| Compound | Space group | System | Functional | Result | experiment |
|---|---|---|---|---|---|
| TmPt3 | Pm-3m | - | r2SCAN | average volume per atom 16.9 Å^3/atom | volume = 16.48 Å³/atom (diffraction) |
| monoclinic Pt2Sn3S10 | C2/m | free-standing 2D crystal, 2 layers | HISS | calculated E_gap 2.69 eV | - |
| orthorhombic In4CuAg | Fmmm | platinum dopant on a copper site, 1 in 4 | PBEsol | ΔE_sub -1.31 eV | - |
| rhombohedral Pt3Li4Si | R32 | aluminum dopant on a silicon site, 1 in 4 | r2SCAN | near-Fermi-level density of states (DOS, window half-width ≈ 0.4 eV) 0.241 states/eV per atom | - |
| tetragonal NiPd3 | P4/mmm | neutral nickel-on-palladium antisite (next to 4 Ni and 8 Pd), 32-atom cell | r2SCAN | near-Fermi-level density of states (DOS, window half-width ≈ 0.4 eV) 0.950 states/eV per atom; spin polarisation near the Fermi level -46.18 %; total spin moment m_s of the cell 14.96 μB; largest single-site spin moment (m_max) 1.101 μB | - |
| orthorhombic Al3GaPSb3 | Amm2 | selenium dopant on a phosphorus site, 1 in 4 | LDA | calculated HOMO-LUMO gap 0.000 eV | - |
| orthorhombic SnPb4Te5 | Immm | - | PBEsol | lowest zone-centre optic mode frequency (negative when imaginary) 27.83 cm-1 | - |
| BiSbTe3 | - | free-standing 2D crystal | r2SCAN | a 4.344 Å; lattice parameter b 7.544 Å; z_max − z_min of the atomic positions 7.483 Å | - |